First-principles data

* PtCu₂Al₃ in P4/mmm, constrained to the NiCu₂Al₃ lattice: PBEsol density of states N(E) averaged over approximately EF ± 0.2 eV 0.249 states/eV per atom, unscreened plasma energy averaged over polarisation directions 6.023 eV, ħω_p,ab 6.334 eV, ħω_p,c 5.348 eV, ρ × λ (directional average) 12.58 10⁻¹⁶ Ω m², basal-plane ρλ 11.36 10⁻¹⁶ Ω m²
* InBN₂ in P6̄m2: rev-vdW-DF2 softest optical mode frequency at q = 0 (negative if unstable) -275.5 1/cm
* Pb2ZrTiO6 in Pmm2: MACE-MPA-0 (machine-learned potential) (remark: doubtful: it relaxed to a cell whose proportions differ from the given one's by over 8%) Voigt–Reuss–Hill shear modulus 24.08 GPa, Young's modulus E in the Hill approximation 64.12 GPa, Poisson's ratio (Voigt–Reuss–Hill average) 0.332, polycrystalline longitudinal sound velocity 3.612 km/s, polycrystalline shear wave velocity 1.813 km/s, elastic-constant Debye temperature TD 247.0 K [expt.: PbZr0.5Ti0.5O3 (alloy): shear modulus 30 GPa (ceramic, sample possibly porous)]
* rh-In₂O₃, (0001) plane strained biaxially by +2%, remaining dimensions unchanged: PBE energy difference ΔE with respect to the unstrained lattice 11.59 meV per atom, ⟨σ∥⟩ (tension positive) 7.061 GPa
* Zr2WMoS8 in Pm, +1% biaxial strain in the (001) plane: GFN1-xTB (tight binding) (remark: doubtful: it relaxed to a cell whose proportions differ from the given one's by over 8%) energy difference ΔE with respect to the unstrained lattice 2.099 meV per atom, ⟨σ∥⟩ (tension positive) 1.699 GPa
* ZrMoGeSi3 in Amm2: PBEsol mass per unit volume 6.321 g/cc, average nearest-neighbor distance ⟨dNN⟩ 2.690 Å, unit cell dimension a 4.642 Å, b-axis lattice constant 4.692 Å, c-axis length 8.300 Å, average nearest-neighbor distance at the 10-coordinate Zr site 2.731 Å
* Ti2HfMoC4 in C2/m: rSCAN density of states N(E) averaged over approximately EF ± 0.2 eV 0.320 states/eV per atom
* P₂O₃ in Fd3̄m: LDA Voigt–Reuss–Hill shear modulus 8.20 GPa, Young's modulus E in the Hill approximation 19.66 GPa, elastic stiffness constant C11 18.68 GPa, elastic stiffness constant C12 6.93 GPa, elastic stiffness constant C44 10.26 GPa
* HgInO₂ in P4mm: r2SCAN+D4 density of states N(E) averaged over approximately EF ± 0.2 eV 0.337 states/eV per atom
* Mg₂PbAsBr₃ in P4/mmm, constrained to the Mg₂PbPBr₃ lattice: PBE density of states N(E) averaged over approximately EF ± 0.2 eV 0.135 states/eV per atom
* Y2Si2O7 in P21/m: PBE Voigt–Reuss–Hill shear modulus 58.84 GPa, Young's modulus E in the Hill approximation 148.8 GPa, Poisson's ratio (Voigt–Reuss–Hill average) 0.264, polycrystalline longitudinal sound velocity 6.811 km/s, polycrystalline shear wave velocity 3.855 km/s [expt.: Y2Si2O7 (C2/m): shear modulus 65 GPa, Young's modulus 170 GPa, Poisson's ratio 0.32]
* Ag₅Ge₂ in R3̄m, -0.5% biaxial strain parallel to (101̄0): PBEsol density of states N(E) averaged over approximately EF ± 0.2 eV 0.315 states/eV per atom, energy difference ΔE with respect to the unstrained lattice 0.192 meV per atom, ⟨σ∥⟩ (tension positive) -0.308 GPa
* TiGeSi in Pmc2₁: PBEsol cell volume per atom 15.1 Å³/atom
* YLuTa₂O₈ in P2: HSE06@PBE calculated minimum direct band gap 6.376 eV
* InAlSb₂ in Cm, +0.75% biaxial strain parallel to (010): PBEsol longest Al–X distance (X = first-shell neighbor) 2.710 Å, ε⊥ (normal to the (010) plane) -0.508 %
* Sb in P6₃/mmc: r²SCAN density of states N(E) averaged over approximately EF ± 0.2 eV 0.647 states/eV per atom, average Fermi velocity 11.40 10⁵ m/s, energy relative to the Pm3̄m phase 345.9 meV per atom
* TaSbO₅ in I4mm: PET-OMAD-S+D3(BJ) (machine-learned potential) (remark: without LO-TO splitting) maximum zone-center phonon frequency (no LO-TO splitting) 1002 1/cm
* Hf₃Nb₅N₈ in Pmm2: WC density of states N(E) averaged over approximately EF ± 0.4 eV 0.304 states/eV per atom
* In₂GaAlO₆ in Cm, shear strain of +4.5% between the [100] and [010] directions: MACE-MPA-0 (machine-learned potential) energy difference ΔE with respect to the unstrained lattice 2.710 meV per atom, shear stress component 1.832 GPa
* MgSiNSb in P3m1, uniaxial [0001] strain of -2%: RPBE softest optical mode frequency at q = 0 (negative if unstable) 116.2 1/cm
* TiTaSi₂ in Immm, (010) plane strained biaxially by +3%, remaining dimensions unchanged: PBE average nearest-neighbor distance ⟨dNN⟩ 2.660 Å, shortest Si–neighbor distance in the first coordination shell 2.649 Å, longest Si–X distance (X = first-shell neighbor) 3.008 Å
* AlB2-type ScB₂: optB86b-vdW density of states N(E) averaged over approximately EF ± 0.2 eV 0.309 states/eV per atom, average Fermi velocity 5.953 10⁵ m/s
* In₃GaSe₃S in P3m1: SevenNet-0+D3(BJ) (machine-learned potential) incompressibility 34 GPa
* InGaN₂ in P3m1: GFN1-xTB (tight binding) incompressibility 86 GPa